First-principles data

formula  symmetry  system  method  remark  volume [Å³/atom]  measured
monoclinic HfNb2TiO8  Pm, #6  -  PET-MAD-S 1.6 (machine-learned potential)  -  12  -
orthorhombic Ni2CuSn  Amm2, #38  under an applied pressure of 6 GPa  PBE  -  13  Ni2CuSn (Fm-3m) at ambient pressure: volume 13.05 Å³/atom (diffraction)
monoclinic ordered CdSe0.5Te0.5  C2, #5  -  bond-order (force field)  -  31  -
Ca2BiNbO6  P4/mmm  -  PBE  -  15  -
rhombohedral InB3N2As2  R3m, #160  under an applied pressure of 4 GPa  r2SCAN  -  12  -
CuGa5Se8  P-42m  -1.2% uniaxial strain along [110]  PET-MAD-S 1.6 (machine-learned potential)  -  24  -
Nb3Te4  P63/m  -  SevenNet-l3i5 (machine-learned potential)  -  26  volume 25.69 Å³/atom (diffraction)
Sc8AlInN10  R-3m  at 6 GPa  PET-OMAD-S+D3(BJ) (machine-learned potential)  -  10  -
hexagonal AuAg3In2  P-6m2, #187  under an applied pressure of 2 GPa  PBEsol  -  18  -
SrCaHfNbO6  F-43m  -  r2SCAN  -  13  -
orthorhombic ZrSi3O8  Fmm2, #42  -1% strain applied along the [001] axis  PBE  -  21  -
InGa3P2Sb2  R3m  -  PBE  -  27  -
PdCoSi4  R-3m  at 16 GPa  SevenNet-l3i5 (machine-learned potential)  doubtful: it relaxed to a cell whose proportions differ from the given one's by over 8%  13  -
pyrite-type ruthenium diselenide  -  -  LDA  -  17  volume 17.42 Å³/atom (diffraction)
Pb2AlNbO6  P4/mmm  -  PBEsol  -  12  -
trigonal NbSSe  P3m1, #156  -  GFN1-xTB (tight binding)  -  16  -
Sn3GeSe8  P-3m1  -  PET-MAD-S 1.6+D3(BJ) (machine-learned potential)  -  25  -
monoclinic ordered Cd0.25Zn0.75S  Pm, #6  -  PBEsol  -  21  -
rhombohedral TlGeI3  R3m, #160  +0.8% strain applied along the [0001] axis  r2SCAN  -  44  -
sc arsenic  -  -  LAK  -  21  As (R-3m): volume 21.33 Å³/atom (78 K, diffraction)
rhombohedral ordered InTe0.5Se0.5  R3m, #160  -  PBE+D3(BJ)  -  32  -
KLaRu2O6  Amm2  +1.5% biaxial strain in the (001) plane  r²SCAN+rVV10  -  12  -
trigonal GaBNSb  P3m1, #156  -  PET-OMat-S (machine-learned potential)  -  16  -
NbBi  I41md  -0.8% biaxial strain in the (001) plane  LDA  -  22  -